Simulation summary

Formula	Symmetry	Case	Theory	Remark	Calculated band-gap energy [eV]	measured
thallium monofluoride	-	(010) surface slab, about 9 Å thick, with Cs for the outermost Tl	HSE06	-	4.2	-
AuAg6Zn2	-	(110) film, about 11 Å thick (on the ordered crystal's own axes)	HISS	-	0.0	-
Sr3InAlSi2	Imm2	(010) surface, 4.8 Å film	r2SCAN	-	0.0	-
SrGaSiH	#156	-	HSE06	-	1.0	-
ZrSn$_{3}$Se$_{8}$	#10	two-dimensional (2D) nanosheet, 2 layers	r2SCAN+D3(BJ)	-	0.4	-
dilithium peroxide(001) surface	#62	9.2 Å film	HISS	-	4.8	bulk LiO (P63/mmc): optical gap = 3.0 eV (powder, 295 K, UV/Vis diffuse reflectance)
TaVGe	#129	-	PBEsol	-	0.0	-
Pd$_{5}$Ag	-	(010) surface slab, about 12 Å thick, with Pt for the outermost Pd	HSE06	-	0.0	-
PbFCl-type BaFI(100) surface	-	13.8 Å film	HSE06@PBE	-	4.6	-
WC-type ZrSe	P-6m2	-	HSE06	-	0.0	-
MgCuP(10$\bar{1}$0) surface	#186	10.2 Å film	sX-LDA	-	0.2	-
LiCrGe2O6	C2/c	(010) surface, 8.5 Å film	HSE12	-	4.2	-
La3AgO6	P2/m	-	HSE06	-	2.6	-
CuAgGaAlTe$_{4}$	#5	-	HSE06	-	1.0	-
ScTaGa(001) surface	#129	14.9 Å film	r2SCAN	-	0.0	-
Hf$_{2}$VS$_{6}$	#148	two-dimensional (2D) nanosheet, 2 layers	PBEsol+DMFT	-	0.0	-
Cs$_{2}$Rb$_{2}$RhO$_{4}$	#8	-	TASK	-	1.1	-
Ni$_{3}$Cu$_{7}$(100) surface	#12	12.4 Å film	r2SCAN	-	0.0	-
Zr$_{6}$InC	#148	-	HSE06	-	0.0	-
ruthenium monoboride	#71	-	r2SCAN	-	0.0	-
Ge2Si	P21	(100) surface, 11.7 Å film, hydrogen-capped	HSE06	-	1.8	-
CoSb$_{2}$O$_{3}$Br$_{2}$	#2	two-dimensional (2D) nanosheet, 2 layers	rVV10	not the ground state	0.9	-
ZrPtSi2	Cmcm	-	MS-B86bl	-	0.0	-
Ti$_{6}$MoNi	#139	-	r2SCAN	-	0.0	-
SrCaO$_{4}$	#12	-	PBEsol	-	2.2	-
Zn$_{3}$SeTe$_{2}$(010) surface	#9	12.6 Å film	r2SCAN+D4	-	2.1	-
strontium metatantalate(010) surface	#12	7.7 Å film	HSE06	-	5.3	bulk SrTa2O6 (phase not stated): band gap = 4.4 eV (powder)
calcium nitride bromide	#166	-	LDA	-	2.3	-
K2MnH6	Fm-3m	-	HSE06	-	4.3	-
Zr$_{2}$RhAu$_{6}$(010) surface	#12	7.7 Å film	r2SCAN	-	0.0	-
BaPtGa2	R-3m	(11-20) surface, 8.6 Å film	HISS+SOC	-	0.0	-
Ti$_{4}$Nb$_{4}$Ir	#139	-	r2SCAN	-	0.0	-